DFT results

When BiSr2I in R-3m is calculated with r²SCAN (remark: without LO-TO splitting), the highest zone-center phonon is 133 cm⁻¹.
When PtTe in R-3m is calculated with rVV10, the volume is 24 Å³ per atom. When it is measured, the volume is 22.65 Å³/atom (diffraction).
When Ba2Ga2Al2Se5S3 in P1 is calculated with r²SCAN+D4, the volume is 28 Å³ per atom.
When HfZr2O6 in Cm is calculated with MACE-MPA-0 (machine-learned potential), the formation energy is -3.5 eV per atom.